Q: What does HSE06@PBE give for antifluorite potassium telluride (sheared by +3.6% between the [001] and [110] axes)?
A: The computed lowest direct bandgap is 2.808 eV.

Q: What does PBEsol give for Co₂Cu₂Al in Imm2 (under uniaxial strain of -1.5% in the [100] direction) (remark: doubtful)?
A: The σ (uniaxial, tension positive) is -2.295 GPa.

Task: estimate the PBEsol result for CaPbTi2O6 in P4/mmm (at 2 GPa).
Answer: computed energy band gap 1.94 eV

Q: What does MACE-MPA-0+D3(BJ) (machine-learned potential) give for WMo₃Se₃S₃Te₂ in Pm (under biaxial strain of +3% in the (001) plane)?
A: The strain energy Es is 21.55 meV atom⁻¹ and the mean in-plane normal stress in the tension-positive convention is 5.345 GPa.

Q: What does rigid-ion Morse (force field) give for MgZnAl₄O₈ in Cm (under biaxial strain of -1.5% in the (001) plane)?
A: The cell volume per atom is 9.5 Å³ per atom.

Task: estimate the PET-OMat-S (machine-learned potential) result for Co3NiGeSi3 in R3.
Answer: cell volume per atom 11.4 Å³ per atom

Q: What does PBE give for SiSn in R3m?
A: The cell volume per atom is 28.2 Å³ per atom.

Task: estimate the revTPSS result for Si₃GeN₄SeO in P1 (under biaxial strain of -0.75% in the (100) plane) (remark: doubtful).
Answer: harmonic mean of the directional hole effective masses 1.607 m_0

Task: estimate the PBE+D3(BJ) result for Mo₂Se₃Te in P3m1 (under biaxial strain of +0.75% in the (0001) plane) (remark: doubtful).
Answer: ⟨ε∞⟩ 15.63 and zero-frequency electronic refractive index (directional average) 3.954

Task: estimate the r²SCAN+SOC result for Li₁₃Sn₅ in P3̄m1.
Answer: density of states N(E) averaged over approximately EF ± 0.4 eV 0.177 states/eV per atom

Task: estimate the PBEsol result for Mg₂TiSiO₆ in R3.
Answer: Debye characteristic temperature from elastic data 804.1 K

Q: What does MACE-MPA-0 (machine-learned potential) give for CrVSe₄ in Imma (at 1 gigapascals)?
A: The cell volume per atom is 20.7 Å³ per atom.

Task: estimate the SevenNet-0+D3(BJ) (machine-learned potential) result for NaLiMn₂O₄ in P2 (under uniaxial strain of -1% in the [001] direction).
Answer: cell volume per atom 10.3 Å³ per atom

Task: estimate the PBE+D3(BJ) result for Al₂SeS in P3̄m1 (remark: without LO-TO splitting).
Answer: top zone-centre optical mode 478 cm^-1

When unstrained CuI (F-43m) is measured, the highest zone-centre phonon is 133 cm⁻¹ (single crystal, 80 K, Raman).
Task: estimate the r²SCAN+rVV10 result for anti-litharge copper iodide (+2% strain along [110], no Poisson relaxation) (remark: without LO-TO splitting).
Answer: top zone-centre optical mode 144 cm^-1

Q: What does revPBE give for a sheet of Sn2GeMgO4?
A: The computed energy band gap is 2.57 eV.

Task: estimate the GFN1-xTB (tight binding) result for Al₂PAs in P3m1 (under uniaxial strain of +1% in the [112̄0] direction).
Answer: cell volume per atom 21.6 Å³ per atom

Task: estimate the r2SCAN result for TiWO5 in Amm2 (-1.2% biaxial strain in the (001) plane) (remark: doubtful).
Answer: density of states N(E) averaged over approximately EF ± 0.2 eV 0.056 states/eV per atom

As measured, HfN (Fm-3m) at ambient pressure has a volume of 11.53 Å³/atom (diffraction).
Task: estimate the PET-MAD-S 1.6 (machine-learned potential) result for HfN (hafnium mononitride) in F4̄3m (at 5 gigapascals).
Answer: cell volume per atom 14.3 Å³ per atom

Task: estimate the PBE result for Li₂CoMn₃O₈ in R3̄m (under uniaxial strain of +3% in the [112̄0] direction).
Answer: net spin moment 0.57 Bohr magnetons per atom

Q: What does PBE give for Co2PdNi2 in R-3m?
A: The density of states N(E) averaged over approximately EF ± 0.2 eV is 1.228 states/eV per atom, the spin polarisation of the electronic states near the Fermi level is -73.03 % and the largest local magnetic moment (spin contribution) is 1.771 μB.

Q: What does PBEsol give for SbTe4 in P4/mcc (+2.4% biaxial strain in the (001) plane, other dimensions held)?
A: The ⟨dNN⟩ is 2.935 angstrom, the minimum first-shell distance around Sb is 3.231 angstrom and the d_max from Sb to its first coordination shell is 3.231 angstrom.

Experimentally, SiC (phase not stated) has a formation enthalpy of -15 kcal/mol (298 K).
Task: estimate the PBE result for 51R-silicon carbide in R3m (remark: doubtful: it includes the strain energy of another functional's geometry).
Answer: ΔEf -0.27 eV atom⁻¹

Q: What does PBE give for MnSe in R-3m (at 6 GPa)?
A: The largest normal-mode wavenumber at the simulation cell's Brillouin-zone center is 186.0 cm^-1 and the largest local magnetic moment (spin contribution) is 4.039 μB.

Q: What does MACE-MPA-0 (machine-learned potential) give for BaSrZr₂O₆ in P4/mmm (sheared by +5.4% between the [100] and [001] axes)?
A: The strain energy Es is 10.01 meV atom⁻¹ and the shear stress is 3.943 GPa.

As measured, Cu2O (Pn-3m) has a volume of 12.97 Å³/atom (diffraction).
Task: estimate the PBE result for Cu2O in Pn-3m.
Answer: cell volume per atom 13.2 Å³ per atom

Q: What does LAK give for GaAgTe₂ in P4̄2₁m?
A: The density of states N(E) averaged over approximately EF ± 0.2 eV is 0.235 states/eV per atom.

Q: What does PBEsol give for GaAlAsSb in R3m?
A: The harmonic mean of the directional hole effective masses is 0.110 m_0.

Task: estimate the r2SCAN result for In₂NSb in R3m (under uniaxial strain of -1.5% in the [112̄0] direction).
Answer: cell volume per atom 24.0 Å³ per atom

Task: estimate the LDA result for TiCrC₂ in R3̄m (remark: doubtful).
Answer: density of states N(E) averaged over approximately EF ± 0.4 eV 0.538 states/eV per atom

Task: estimate the LDA result for Ga2CS in P3m1 (+2% biaxial strain in the (0001) plane).
Answer: strain energy Es 10.59 meV atom⁻¹ and mean in-plane normal stress in the tension-positive convention 5.258 GPa

Q: What does PBE+D3(BJ) give for Hf₂P₃I₃ in Pm?
A: The cell volume per atom is 24.9 Å³ per atom.